Calculated properties

formula	space group	system	measured	method	remark	result
ZnSbP	P1, triclinic	-	-	r2SCAN	-	lattice constant a 4.464 Å; lattice constant b 5.984 Å; lattice constant c 5.962 Å; density 5.258 g/cm³; mean distance to the nearest neighbour 2.413 Å; mean distance from Zn to its 4 nearest neighbours 2.627 Å
FeAuBi$_3$	P2$_1$/m, monoclinic	-	-	PBEsol	-	volume 24.1 Å³/atom
Be$_2$CdSe$_2$Te	Cmc2$_1$, orthorhombic	-	-	PBEsol	-	static dielectric constant 10.3
Fe$_2$Co	P$\bar{3}$m1, trigonal	-	-	PBEsol+SOC	-	density of states within about 0.2 eV of the Fermi level 0.451 states/eV per atom; largest spin moment on one atom 2.681 μB; largest orbital moment on one atom, in size 0.077 μB
Sr2Ag2Al	Immm	-	-	MACE-MPA-0 (machine-learned potential)	-	formation energy -0.29 eV/atom
KScCdF6	P312	-	-	HSE06	-	volume 17.8 Å³/atom
GeSi$_3$	Pmmn, orthorhombic	-	-	AM05	-	volume 20.7 Å³/atom
IrSb3	Im-3	-0.8% biaxial strain in the (111) plane	unstrained IrSb3 (Im-3): volume = 24.73 Å³/atom (diffraction)	PET-MAD-S 1.6 (machine-learned potential)	-	volume 25.1 Å³/atom
SrCdCu$_4$O$_6$	Pmm2, orthorhombic	+3.6% biaxial strain parallel to (001)	-	HSE06	-	volume 13.1 Å³/atom
ScAgCd$_2$	Fm$\bar{3}$m, cubic	+1.6% biaxial strain in (111), no Poisson relaxation	-	HSE06	-	calculated band gap 0.00 eV
Ir4NiSi2	R-3m	+1.5% biaxial strain in the (0001) plane	-	rev-vdW-DF2	-	density of states within about 0.2 eV of the Fermi level 0.611 states/eV per atom
WC-type ruthenium monoboride	-	+2% biaxial strain parallel to (10$\bar{1}$0)	-	PET-OMAD-S (machine-learned potential)	-	volume 10.1 Å³/atom
K$_2$MgCdBi$_2$	P$\bar{4}$m2, tetragonal	-	-	PBEsol	-	volume 32.9 Å³/atom
YGaCO	P63mc	-	-	r2SCAN	-	density 5.670 g/cm³; mean distance to the nearest neighbour 2.056 Å; lattice constant a 3.472 Å; lattice constant c 10.47 Å; mean distance from the Ga site to its first shell of neighbours 1.920 Å
K$_6$OTe$_2$	Fm$\bar{3}$m, cubic	-	-	PBEsol	-	electron effective mass 0.27 m_e
SrMn$_2$Bi$_2$	P$\bar{3}$m1, trigonal	-	-	PBEsol	not the ground state	density of states within about 0.2 eV of the Fermi level 1.130 states/eV per atom; spin polarisation near the Fermi level -50.78 %; shear modulus (Hill average) 10.94 GPa; Young's modulus (Hill average) 28.92 GPa; elastic constant C11 34.07 GPa; elastic constant C12 14.37 GPa
LiLuOS	P4/nmm, tetragonal	using the LiLaOS cell parameters	-	r2SCAN+rVV10	-	calculated band gap 3.10 eV
Ag$_3$Cu$_2$	C2/m, monoclinic	-	-	PET-OMAD-S (machine-learned potential)	-	elastic Debye temperature 235.1 K
Sc$_2$ZnAl$_3$	R$\bar{3}$m, rhombohedral	-	-	BEEF-vdW	-	formation energy -0.46 eV/atom
MgY2Al	Fm-3m	-	-	PBEsol	-	density of states within about 0.2 eV of the Fermi level 0.594 states/eV per atom; mean Fermi velocity 3.356 10⁵ m/s; shear modulus (Hill average) 37.55 GPa; Young's modulus (Hill average) 92.70 GPa; elastic constant C11 81.91 GPa; elastic constant C12 46.29 GPa
LaNiAl$_4$Ge$_2$	R$\bar{3}$m, rhombohedral	-2% biaxial strain parallel to (0001)	-	PBEsol	without LO-TO splitting	highest zone-center phonon 329 cm-1
ScPtRhIn	F-43m	-	-	optB88-vdW	-	volume 17.4 Å³/atom
K$_2$LiScI$_2$Br$_4$	I4/m, tetragonal	+1.5% biaxial strain in (110), no Poisson relaxation	-	DD-r2SCANH	-	calculated smallest direct gap 5.523 eV
WC-type hafnium monosulfide	P$\bar{6}$m2, hexagonal	+2.4% biaxial strain parallel to (11$\bar{2}$0)	-	MS2	-	density of states within about 0.2 eV of the Fermi level 0.049 states/eV per atom; energy relative to the unstrained cell 17.49 meV/atom; mean in-plane stress, positive in tension 7.232 GPa